Computed values

crystal	space group	case	functional	theoretical direct band gap [eV]	experimental value
orthorhombic Sb2Se3	-	two-dimensional (2D) nanosheet, 2 layers	r²SCAN+D3(BJ)	1.190	bulk Sb2Se3 (orthorhombic, Pnma): smallest direct gap = 1.17 eV (298 K)
ScAlN2	P4/mmm	(110) surface, 19.3 Å film	r²SCAN+D3(BJ)-ATM	1.406	-
TaVO5	P21/m	-	HSE	3.641	-
theta-Al2O3	-	(001)-oriented surface, 21.9 Å film	GGA-PBEsol	2.874	bulk Al2O3 (sapphire, R-3c): band gap = 9.0 eV (300 K)
Mg3H2Cl4	I4/mmm	(100) surface, 10.9 Å film	HSE06@PBE	5.386	-
ordered In0.5Ga0.5Se	No. 160	-	HSE06@PBE	0.954	-
tetragonal SiS2	No. 122	-	PBE0@PBE	4.798	-
chalcopyrite MgGeAs2	-	(110)-oriented surface, 8.4 Å film	HSE	1.554	-
wurtzite HgTe	P63mc	(10-10) surface, 8.0 Å film	HSE	1.307	bulk HgTe (F-43m): band gap = 0 eV (a semimetal, at an unstated temperature)
2H-SiC	P63mc	(10-10) surface, 5.3 Å film, hydrogen-capped	DFT-LDA	3.475	bulk SiC (cubic, F-43m): smallest direct gap = 6.0 eV (300 K)
LiNbO3	-	(0001) film, about 9 Å thick	PW91	3.892	-
ordered WSe1.75S0.25	No. 160	-	HSE06@PBE	1.849	-